Calculated properties

crystal & space group & system & functional & remark & result & observed \\
\hline
Fe2Co3Cu3 & P-4m2 & Ni substituting for Co (next to 4 Co, 4 Cu and 4 Fe), 16.7% Ni & WC & - & near-Fermi-level density of states (DOS, window half-width ≈ 0.4 eV) 0.790 states/eV per atom; spin polarisation near the Fermi level -58.31 %; total spin magnetic moment of the cell 19.61 Bohr magnetons; largest local magnetic moment (spin contribution) 2.683 Bohr magnetons & - \\
Zn2Al7 & P-31m & (10-10) surface, 16.9 Å film & r2SCAN+D3(BJ) & doubtful & near-Fermi-level density of states (DOS, window half-width ≈ 0.2 eV) 0.362 states/eV per atom & - \\
Mn2NiAl3 & P4/mmm & - & MGGAC & - & magnetization M 0.99 μB/atom & - \\
Mn4Fe2PtNi3 & No. 99 & (110) face, t_film = 4.0 Å & PET-OMat-S (machine-learned potential) & - & surface energy 1.91 J/m^2 & - \\
Ti4AgAu5 & No. 65 & - & DFT-PBEsol & - & volume 16.5 Å3/atom & - \\
MnAlSi & Pnma & (010) surface, 7.6 Å film & DFT-r2SCAN & doubtful & largest local magnetic moment (spin contribution) 3.372 Bohr magnetons & - \\
InSnBi & No. 107 & (100) face, t_film = 5.4 Å & r2SCAN+SOC & doubtful & near-Fermi-level density of states (DOS, window half-width ≈ 0.2 eV) 0.451 states/eV per atom & - \\
BaCa2Au2 & Cmc21 & (010) surface, 14.6 Å film & DFT-HSE06 & doubtful: it includes the strain energy of another functional's geometry & surface energy 0.47 J/m^2 & - \\
ordered Mn3Si0.5Ge0.5C & No. 121 & - & DFT-PBEsol & doubtful & mass density 7.263 g cm⁻³; average distance from each atom to its closest neighbor 1.998 Å; unit-cell edge length a 5.153 Å; lattice parameter c 7.823 Å; average distance d_avg from Ge to the 8 nearest atoms 2.475 Å; average distance d_avg from Si to the 8 nearest atoms 2.450 Å & - \\
Ba3Mg2As4 & C2/m & Sr substituting for Ba (6-fold site), 1 in 12 & DFT-HSE06 & - & calculated width of the largest electronic gap close to EF 0.258 eV; calculated E_gap (HOMO-LUMO) 0.258 eV & - \\
In5CN4 & No. 87 & - & DFT-r2SCAN & - & volume 12.9 Å3/atom & - \\
CsLiTlBi & No. 160 & (11-20) face, t_film = 7.3 Å & DFT-PBEsol & - & calculated direct band gap 0.474 eV & - \\
MoPtNi4 & F-43m & neutral Pt vacancy, 24-atom cell, from the pure elements & r2SCAN+rVV10 & - & E_form 3.17 eV & - \\
CaAuZn3 & No. 107 & (100) face, t_film = 8.1 Å & HSE03 & - & near-Fermi-level density of states (DOS, window half-width ≈ 0.2 eV) 0.389 states/eV per atom & - \\
Zr2NbTi3Ge2Si & Amm2 & - & MS-B86bl & doubtful: it includes the strain energy of another functional's geometry & mixing energy relative to Zr3Ti3Ge2Si and Nb3Ti3Ge2Si in the P-62m structure -7.221 meV/atom & - \\
Sr2AuGa4Ge3 & No. 115 & silver at the gold position (AgAu), 1 of 4 replaced & DFT-PBEsol & - & near-Fermi-level density of states (DOS, window half-width ≈ 0.4 eV) 0.318 states/eV per atom & - \\
FeCoNiAl & F-43m & Ir substituting for Co, 1 in 8 & DFT-PBEsol & - & near-Fermi-level density of states (DOS, window half-width ≈ 0.4 eV) 0.962 states/eV per atom; spin polarisation near the Fermi level -57.07 %; total spin magnetic moment of the cell 33.77 Bohr magnetons; largest local magnetic moment (spin contribution) 2.741 Bohr magnetons & - \\
KHSe3 & No. 2 & (100) face, t_film = 6.3 Å & BEEF-vdW & - & E_vac − E_CBM 3.68 eV & - \\
Ba4Zn3 & No. 166 & - & DFT-PBEsol & - & near-Fermi-level density of states (DOS, window half-width ≈ 0.4 eV) 1.032 states/eV per atom & - \\
Cd4ZnS5 & Imm2 & - & DFT-HSE06 & - & calculated Eg 2.26 eV & - \\
Hf4FeGa & P4/mcc & Sn substituting for Ga, 1 in 4 & DFT-PBEsol & - & substitution energy 0.14 eV & - \\
BaAgSbSe3 & No. 11 & (010) face, t_film = 8.5 Å & DFT-PBEsol & - & E_vac − E_CBM 3.29 eV & - \\
MgGa12 & No. 204 & neutral magnesium-on-gallium antisite defect (MgGa), 26-atom simulation cell & OFR2 & - & near-Fermi-level density of states (DOS, window half-width ≈ 0.4 eV) 0.348 states/eV per atom & - \\
cubic CsCdCl3 & Pm-3m & neutral H interstitial, 35-atom cell, from the pure elements & MACE-MPA-0 (machine-learned potential) & - & E_form 0.26 eV & - \\
minium (red lead) & - & phosphorus at the lead position (PPb) (3-fold site), 1 of 12 replaced & AM05 & - & calculated width of the largest electronic gap close to EF 0.411 eV; calculated E_gap (HOMO-LUMO) 0.000 eV & undoped Pb3O4 (red lead, P42/mbc): band gap = 2.25 eV \\
NiAs-type palladium monotelluride & - & - & MS1 & - & near-Fermi-level density of states (DOS, window half-width ≈ 0.4 eV) 0.497 states/eV per atom & - \\
chalcopyrite CuInS2 & I-42d & Hf substituting for In, 1 in 8 & DFT-HSE06 & - & calculated width of the largest electronic gap close to EF 1.333 eV; calculated E_gap (HOMO-LUMO) 0.000 eV & undoped CuInS2 (I-42d): band gap = 1.56 eV (powder, optical transmission) \\
LiMnSb & P4/nmm & - & DFT-r2SCAN & - & unit-cell edge length a 4.522 Å; lattice parameter c 6.612 Å & - \\
CsHg2GaTe4 & I222 & (001) surface, 9.4 Å film & r2SCAN+D4+SOC & doubtful: it includes the strain energy of another functional's geometry & surface energy 0.18 J/m^2 & - \\
La3W2N6 & No. 139 & neutral lanthanum self-interstitial (La(i)), 33-site supercell, all Δμ = 0 relative to the elemental phases & DFT-r2SCAN & - & E_form 4.21 eV & - \\
Mn2IrO4 & No. 65 & - & DFT-r2SCAN & - & E_form -1.44 eV/atom & - \\
SrW2O6 & No. 12 & (010) face, t_film = 13.2 Å & PET-MAD-S 1.6 (machine-learned potential) & - & surface energy 1.02 J/m^2 & - \\